Ba₂SrHgO₄ (P2/m) by LDA -> mean electron mass 0.36 m_e
NaAg₂AlF₆ (Fm3̄m) by MS-B86bl -> mean electron mass 0.50 m_e
BAl₃AsSb₃ (P3m1) by PET-OMat-S (machine-learned potential) -> elastic constant C44 24.56 GPa, Poisson's ratio (Hill average) 0.315, Vickers hardness (empirical estimate) 3.465 GPa, longitudinal speed of sound in a polycrystal 4.491 km/s, transverse speed of sound in a polycrystal 2.333 km/s, elastic Debye temperature 261.8 K
MgP₂ (Cmce) by PBEsol -> bulk modulus 67 GPa
Ti₅In₂ (C2/m), under uniaxial strain of -2% in the [001] direction by r²SCAN -> longest distance from Ti to its first shell of neighbours 3.208 Å, mean transverse strain 0.733 %
Xe (P63/mmc), at 1.5 GPa by BEEF-vdW -> volume 55.9 Å³/atom
87R-carborundum, +2.4% isotropic strain within the (0001) plane by PBEsol -> volume 10.8 Å³/atom; vs experiment: unstrained SiC (R3m): volume = 10.34 Å³/atom (diffraction)
Al2SeSCl2 (Pm), -1.2% uniaxial strain along [010] by HSE06+D3 -> calculated smallest direct gap 4.742 eV, median energy of the optical transitions 8.890 eV, energy relative to the unstrained cell 0.861 meV/atom, uniaxial stress, positive in tension -0.913 GPa
In₂Al₃AsSb₄ (Cm) by HSE06 -> calculated band gap 1.21 eV
C₂₂H₁₂S₂ (P2₁), under +4.5% shear between [010] and [100] by evGW0@r2SCAN (remark: doubtful: the cells may differ in a second way, such as a distortion that only some of them made, so their differences needn't come from the stated change) -> calculated smallest direct gap 3.021 eV
BClBrI (P2₁/m), +1% isotropic strain within the (010) plane by PBE0 -> calculated band gap 5.25 eV
MnSnF₆ (P1̄) by HSEsol -> volume 15.4 Å³/atom; vs experiment: MnSnF6 (R-3): volume = 14.93 Å³/atom (diffraction)
C₁₄H₈S₂ (P2₁/c) by r2SCAN+D3(BJ) (remark: doubtful: two programs disagree under rVV10) -> lattice constant c 7.861 Å; vs experiment: a = 11.809, b = 5.854, c = 7.96 Å (single crystal, 123 K, single-crystal X-ray diffraction, on the paper's own axes)
Sc2TiN3 (Cmmm) by SevenNet-0 (machine-learned potential) -> highest zone-centre vibration of the computed cell 511.2 cm⁻¹, energy relative to the I4/mmm order 8.231 meV/atom
InNbF5 (Imma) by PBEsol+DMFT -> largest lasting moment of a d shell in the paramagnet 0.919 μB, largest instantaneous moment of a d shell 1.315 μB
CuAgHgSiSe₂Te₂ (C2) by r²SCAN -> volume 26.9 Å³/atom